Computed values

Task: estimate the PET-OMAD-S+D3(BJ) (machine-learned potential) result for cubic indium arsenide [F-43m] (-2.4% (001) biaxial strain, out-of-plane dimension fixed) (remark: without LO-TO splitting).
Answer: highest optical phonon frequency at Γ 235 cm-1
As measured, unstrained InAs (F-43m) has a highest zone-centre phonon of 217 cm⁻¹ (at room temperature, by Raman scattering).

Q: What does PBE give for GeSn5N8 [Pm] (remark: without LO-TO splitting)?
A: The highest optical phonon frequency at Γ is 779 cm-1.

Task: estimate the PBE+D3(BJ) result for ordered AlSe0.75S0.25 [P3m1] ((0001) plane strained biaxially by -0.8%) (remark: without LO-TO splitting).
Answer: highest optical phonon frequency at Γ 476 cm-1

Q: What does PBE give for LiTl2InF6 (lithium thallium indium fluoride) [Fm-3m] (remark: without LO-TO splitting)?
A: The highest optical phonon frequency at Γ is 451 cm-1.

Task: estimate the PET-OMat-S (machine-learned potential) result for Ti6GaSb [P-6m2] (remark: without LO-TO splitting).
Answer: highest optical phonon frequency at Γ 266 cm-1

Task: estimate the rigid-ion Morse (force field) result for Li2GeO3 [Cmc21] (+0.5% biaxial strain in the (010) plane) (remark: without LO-TO splitting).
Answer: highest optical phonon frequency at Γ 911 cm-1

Task: estimate the PET-OMAD-S (machine-learned potential) result for Ga5Sb4Bi [I-4m2] (on the lattice of In5Sb4Bi) (remark: without LO-TO splitting).
Answer: highest optical phonon frequency at Γ 174 cm-1

Q: What does PBE give for ReO3-type tungsten(VI) oxide (remark: without LO-TO splitting)?
A: The highest optical phonon frequency at Γ is 557 cm-1.

Q: What does MACE-MPA-0 (machine-learned potential) give for FeGe2SeTe2 [P3m1] (remark: not the ground state; without LO-TO splitting)?
A: The highest optical phonon frequency at Γ is 163 cm-1.

Task: estimate the SevenNet-0+D3(BJ) (machine-learned potential) result for ScGaAl2N4 (scandium gallium aluminum nitride) [P-42m] (remark: without LO-TO splitting).
Answer: highest optical phonon frequency at Γ 718 cm-1

Q: What does GFN1-xTB (tight binding) give for ordered InP0.25As0.75 [I-42m] (remark: without LO-TO splitting)?
A: The highest optical phonon frequency at Γ is 324 cm-1.

Task: estimate the PET-OMAD-S (machine-learned potential) result for a free-standing 2D crystal of WTeSe (in the WTeS lattice) (remark: without LO-TO splitting).
Answer: highest optical phonon frequency at Γ 288 cm-1